compound & symmetry & case & theory & remark & result & observed \\
\hline
Ba$_{3}$Lu$_{2}$O$_{6}$ & Cmce & - & HSE06 & - & calculated minimum direct band gap 3.91 eV; calculated band-gap energy (incl. SOC) 3.91 eV; theoretical density 7.17 g cm⁻³; energy above the lowest-energy combination of other phases 20 meV per atom & - \\
V$_{5}$SiB$_{2}$ & I4/mcm & - & PBEsol & - & shear modulus of elasticity 184 GPa; Young modulus 440 GPa & - \\
BaBiZnF$_{7}$ & P2$_{1}$/c & - & r2SCAN+rVV10 & - & magnetization M 0.00 Bohr magnetons per atom & - \\
Nd3AlSe6 & Cmc21 & - & r2SCAN+rVV10 & - & formation enthalpy -1.91 eV/atom & - \\
TaTe4I & P-1 & - & r2SCAN+rVV10 & - & formation enthalpy -0.32 eV/atom & - \\
DyPtSi(201) & Pnma & - & r2SCAN & - & E$_{vac}$ − E$_{F}$ 3.56 eV & - \\
Ca2Pt2Ag & Immm & - & r2SCAN & - & theoretical density 8.92 g cm⁻³; energy above the lowest-energy combination of other phases -32 meV per atom; cohesion energy 4.50 eV/atom; DOS at the Fermi level 0.31 per eV per atom & - \\
Sc$_{2}$Al$_{3}$ & Fdd2 & - & r2SCAN & - & B$_{0}$ 83 GPa & - \\
LaVN3 & C2/m & temperature: 300, grain: 20 & Boltzmann equation in r2SCAN & - & direction-averaged lattice contribution to the thermal conductivity at room temperature from Boltzmann transport theory at the r2SCAN level 2.05 W m⁻¹ K⁻¹; smallest eigenvalue of the κ$_{L}$ tensor at room temperature (r2SCAN-BTE) 1.71 W m⁻¹ K⁻¹; ratio of maximum to minimum directional lattice thermal conductivity at room temperature from the Boltzmann transport equation with the r2SCAN functional 1.41; ⟨Γ/ω⟩ (phonon BTE, r2SCAN, 300 K) 6.89 %; off-diagonal share of the lattice thermal conductivity at room temperature from r2SCAN Boltzmann transport 22.35 %; r2SCAN orientationally averaged lattice thermal conductivity κ$_{lat}$ for 20 nm grains at room temperature 1.43 W m⁻¹ K⁻¹ & - \\
Dy5Co2Au & I4/mcm & - & r2SCAN & 4f moments left out & magnetization M 0.00 Bohr magnetons per atom & - \\
Cu2ZnGeTe4 & I-42m & temperature: 300 & Boltzmann equation in PET-MAD, on a structure that the potential relaxed and DFT didn't & - & relative weight of the Wigner coherence term in κ$_{lat}$ at room temperature (BTE with an ML interatomic potential) 0.78 %; 4-phonon scattering normalised by total scattering for heat-transporting modes at room temperature (phonon Boltzmann equation, MLFF) 17.6 %; MFP below which phonons contribute 50% of κ$_{lat}$ at room temperature (ML potential, BTE) 163.7 nm; κ$_{L}$ along a at room temperature (MLIP, BTE) 11.26 W m⁻¹ K⁻¹; lattice thermal conductivity along the b axis at room temperature from the Boltzmann transport equation with a machine-learning potential 11.26 W m⁻¹ K⁻¹; c-axis κ$_{lat}$ at room temperature from Boltzmann transport with a machine-learned force field 10.69 W m⁻¹ K⁻¹ & thermal conductivity = 3.8 W/(m K) (295 K, less the electrons' part, room-temperature lattice conductivity) \\
ordered Mg$_{0.75}$Zn$_{0.25}$O & Pm-3m & - & HSE06 & - & calculated minimum direct band gap 5.37 eV & - \\
Ba$_{2}$ThZrO$_{6}$ & C2/m & - & r2SCAN & - & average volume per atom 16.5 A^3/atom & - \\
TiTa$_{2}$Se$_{4}$ & C2/m & - & r2SCAN+rVV10 & - & theoretical density 8.75 g cm⁻³; energy above the lowest-energy combination of other phases 29 meV per atom; cohesion energy 5.67 eV/atom; DOS at the Fermi level 0.46 per eV per atom & - \\
ordered Sr$_{0.75}$Ca$_{0.25}$HfO$_{3}$ & Pm & - & r2SCAN & - & theoretical density 7.48 g cm⁻³; energy above the lowest-energy combination of other phases 8 meV per atom; cohesion energy 6.99 eV/atom & - \\
Ni$_{6}$O$_{7}$ & R-3 & - & r2SCAN & the magnetic order is undecided & magnetization M 0.15 Bohr magnetons per atom & - \\
Bi2Se2S & Pnma & (100) surface & r2SCAN+rVV10 & - & IP 5.57 eV & - \\
cubic Laves phase TaBe$_{2}$ & - & - & r2SCAN & - & formation enthalpy -0.22 eV/atom & - \\
BaSr3Bi2O & I4mm & - & r2SCAN+rVV10 & - & theoretical density 6.06 g cm⁻³; energy above the lowest-energy combination of other phases -2 meV per atom; cohesion energy 4.04 eV/atom & - \\
YInO3 & P63cm & (11-20) surface & r2SCAN & - & E$_{surf}$ 1.03 J/m2 & - \\
NaNi$_{2}$IO$_{6}$ & R3 & - & Boltzmann equation in r2SCAN+U & - & κ$_{C}$/(κ$_{P}$ + κ$_{C}$) at room temperature (r2SCAN+U phonon BTE) 3.00 %; mode-averaged phonon linewidth normalized by frequency at room temperature in r2SCAN with a Hubbard U correction 1.8 % & - \\
Cd$_{5}$Ga$_{2}$Se$_{8}$ & I-4m2 & - & HSE06 & - & calculated E$_{gap}$ 1.78 eV & - \\
Mg$_{3}$FeSi$_{2}$O$_{8}$ & Pmc2$_{1}$ & - & HSE06, on the structure from r2SCAN+U, of the electrons alone, at long wavelengths & - & birefringence magnitude 0.019; index of refraction 1.690 & - \\
MgNi$_{2}$W$_{3}$O$_{12}$ & P2/c & - & r2SCAN+U & - & max. atomic moment 1.71 Bohr magnetons; μ_0M_s 0.00 T; energy of the lowest non-ferromagnetic order relative to the ferromagnetic state -4 meV per magnetic atom & - \\